Simulation summary

With LDA, we obtain for Si3CGe2 [I-4m2] a lattice constant a of 3.592 Å, a lattice constant c of 15.54 Å, a density of 3.999 g/cm³, a mean distance to the nearest neighbour of 2.174 Å and a shortest distance between two atoms of 2.038 Å. With PBE+D3(BJ), we obtain for a titanium-on-hafnium substitution in CdI2-type HfS₂ (1 of 9 replaced) a lattice constant a of 3.583 Å, a lattice constant c of 5.737 Å, a mean distance from the doped site to its 6 nearest neighbours of 2.453 Å and a change in volume per atom of -1.786 %. With PBE, we obtain for LaZn₂AlAs [P4/nmm] a lattice constant a of 4.553 Å and a lattice constant c of 9.971 Å. With PBE, we obtain for an indium-on-lead substitution in pre-perovskite PbTiO₃ [I4/m] (1 of 8 replaced) a lattice constant a of 12.68 Å, a lattice constant c of 3.783 Å, a mean distance from the doped site to its 5 nearest neighbours of 2.341 Å and a change in volume per atom of -0.606 %. With PBEsol, we obtain for a 2D sheet of ordered AlSe₀.₅S₀.₅ a lattice constant a of 3.647 Å, a height between the outermost atoms of 3.088 Å and a mean distance from Al to its 4 nearest neighbours of 2.439 Å. Calculations on 4H-ZnS [P6₃mc] with PBEsol yield a lattice constant a of 3.784 Å and a lattice constant c of 12.39 Å. When ZnS (P63mc) is measured, a = 3.823, c = 12.52 Å (4H). With PBEsol, we obtain for Ga substituting for Ge in GeSiO4 [I41md] (1 in 6) a lattice constant a of 6.107 Å, a lattice constant c of 5.596 Å, a mean distance from the doped site to its 6 nearest neighbours of 1.929 Å and a change in volume per atom of 0.734 %. Calculations on Sc₂AlN₃ [Immm] with PBE yield a lattice constant a of 3.082 Å, a lattice constant b of 4.459 Å, a lattice constant c of 9.227 Å, a density of 4.162 g/cm³, a mean distance to the nearest neighbour of 2.140 Å and a mean distance from Sc to its 6 nearest neighbours of 2.220 Å. With PBEsol, we obtain for CoB [Pnma] a lattice constant a of 5.095 Å, a lattice constant b of 3.054 Å, a lattice constant c of 3.891 Å, a density of 7.651 g/cm³, a mean distance to the nearest neighbour of 1.956 Å and a shortest distance between two atoms of 1.845 Å. In the lab, CoB (Pnma) shows a = 5.243, b = 3.037, c = 3.948 Å (diffraction, on the paper's own axes) and a density of 7.25 g/cm³ (single crystal, 291 K, specific gravity). With PBE, we obtain for PtPd₂ [P3̄m1] a lattice constant a of 2.785 Å and a lattice constant c of 13.74 Å. Calculations on a lanthanum-on-barium substitution in Ba₂FeNbO₆ [P4/mmm] (with 12.5% lanthanum) with PBEsol (remark: not the ground state) yield a lattice constant a of 3.988 Å, a lattice constant c of 8.248 Å, a mean distance from the doped site to its 12 nearest neighbours of 2.812 Å and a change in volume per atom of -0.367 %. With r2SCAN, we obtain for Ga₅AlP₆ [C222] a lattice constant a of 5.459 Å, a lattice constant b of 16.35 Å and a lattice constant c of 5.459 Å.